First-principles data

## rhombohedral Ga2Al3N3P2 (space group R3m), under 7.5 GPa
rVV10 results
density of states N(E) averaged over approximately EF ± 0.2 eV: 0.093 states/eV per atom

## Tl2HSeBr (space group P21/m), +2.4% biaxial strain in the (001) plane, other dimensions held
HSE06 hybrid DFT results
calculated bandgap: 2.26 eV

## monoclinic Ba2SrSnSe3S (space group Pm)
GGA-PBEsol results
density ρ: 5.043 g/cm^3
average nearest-neighbor distance: 3.036 angstrom
length of lattice vector a: 7.678 angstrom
unit-cell edge length b: 4.419 angstrom
cell parameter along the c axis: 7.723 angstrom
∠(a, c) of the conventional cell: 109.5 deg

## Zn4STe3 (space group P3m1)
GGA-PBEsol results
remark: without LO-TO splitting
highest phonon wavenumber at q = 0 (without LO–TO splitting): 304 cm-1

## tetragonal Sc3Ru2Ga (space group P4/mmm)
PET-OMat-S (machine-learned potential) results
G_Hill: 51.23 GPa
E_VRH: 133.2 GPa
elastic modulus C11: 193.1 GPa
elastic modulus C12: 68.67 GPa
elastic modulus C13: 80.39 GPa
elastic modulus C33: 154.3 GPa

## trigonal RbNaHgF6 (space group P312), cell parameters taken from CsNaHgF6
r2SCAN meta-GGA results
density of states N(E) averaged over approximately EF ± 0.2 eV: 1.233 states/eV per atom

## rhombohedral Ag2PbSe2O8 (space group R-3m)
DSH results
calculated bandgap: 4.87 eV

## trigonal MoSi2C3 (space group P3m1)
PET-OMat-S (machine-learned potential) results
V/N: 11.2 A^3/atom

## Zr4PdHg (space group P4/mmm)
PET-OMat-S (machine-learned potential) results
remark: without LO-TO splitting
highest phonon wavenumber at q = 0 (without LO–TO splitting): 210 cm-1

## trigonal SrSc2ZrO6 (space group P-3m1)
GGA-PBEsol results
calculated bandgap: 3.21 eV

## rhombohedral LaAuGa2 (space group R-3m), (0001) plane strained biaxially by +3%
r2SCAN meta-GGA results
V/N: 22.9 A^3/atom

## tetragonal CuIn2AsSe2 (space group I-4m2), (001) plane strained biaxially by -3%
GGA-PBEsol results
remark: without LO-TO splitting
highest phonon wavenumber at q = 0 (without LO–TO splitting): 231 cm-1

## hexagonal SnPtS2Se2 (space group P-6m2)
r2SCAN+rVV10 results
density of states N(E) averaged over approximately EF ± 0.2 eV: 0.460 states/eV per atom

## CaLa2AlO (space group P4/mmm)
HSE12s results
lowest optical phonon frequency at Γ (imaginary shown as negative): 89.47 cm-1

## rhombohedral In3Ga2AsSb4 (space group R3m), -2.25% [0001] uniaxial strain
DFT-LDA results
E_strain: 4.072 meV atom⁻¹
axial stress under uniaxial loading (tensile positive): -1.928 GPa

## GaAlN2 (space group R-3m), +3% shear strain between [0001] and [1-100]
r2SCAN meta-GGA results
average nearest-neighbor distance: 2.028 angstrom
shortest Ga–X distance (X in the first shell): 2.058 angstrom
longest Ga bond length in the first coordination shell: 2.117 angstrom

## orthorhombic CsK2Br3 (space group Immm)
SevenNet-l3i5 (machine-learned potential) results
compression modulus: 12 GPa

## full-Heusler ScNi2In
HSE06 hybrid DFT results
V/N: 15.2 A^3/atom

## K2Mg2SbBi (space group P4mm)
PET-OMat-S (machine-learned potential) results
elastic modulus C44: 10.17 GPa
Poisson's ratio from the Hill-averaged bulk and shear moduli: 0.237
polycrystalline longitudinal sound velocity: 3.143 km/s
aggregate shear-wave velocity VS: 1.845 km/s
θD from the mean sound velocity: 188.6 K

## Ca2ScSe3 (space group Immm)
rVV10 results
remark: without LO-TO splitting
highest phonon wavenumber at q = 0 (without LO–TO splitting): 231 cm-1

## CeIr (space group P63/mmc)
PET-OMat-S (machine-learned potential) results
V/N: 23.4 A^3/atom

## Y2MgAl (space group P4/mmm)
DFT-LDA results
density of states N(E) averaged over approximately EF ± 0.2 eV: 0.699 states/eV per atom
mean Fermi speed: 2.827 10⁵ m/s

## trigonal CsPbInCl6 (space group P312)
AM05 results
ΔHf: -1.33 eV per atom

## TaAgAl (space group Imma)
EAM (force field) results
V/N: 17.4 A^3/atom

## monoclinic Cs2K3NaH4F2 (space group C2), under biaxial strain of +1.5% in the (001) plane, other dimensions fixed
GGA-PBEsol results
remark: without LO-TO splitting
highest phonon wavenumber at q = 0 (without LO–TO splitting): 842 cm-1

## cubic RhSn2 (space group Fm-3m), (001) plane strained biaxially by +1%
HISS results
V/N: 20.9 A^3/atom
measured: unstrained RhSn2 (I4/mcm): volume 19.25 Å³/atom (diffraction)

## rhombohedral Mg3AlGaSe6 (space group R3m)
HSE06 hybrid DFT results
calculated bandgap: 0.52 eV

## rhombohedral PdNi2Ge4 (space group R-3m), (0001) plane strained biaxially by +4.5%
r2SCAN meta-GGA results
V/N: 16.2 A^3/atom

## tetragonal LaCo2SnSi (space group I4mm)
r2SCAN meta-GGA results
density of states N(E) averaged over approximately EF ± 0.2 eV: 0.615 states/eV per atom

## tetragonal NaO (space group P42/mnm)
HSE06 hybrid DFT results
calculated bandgap: 4.01 eV

## rhombohedral RbKO (space group R-3m)
DD-r2SCANH results
calculated bandgap: 4.08 eV

## rhombohedral MgHg2ZnSe4 (space group R3m), +2.4% [0001] uniaxial strain
DFT-LDA results
V/N: 26.2 A^3/atom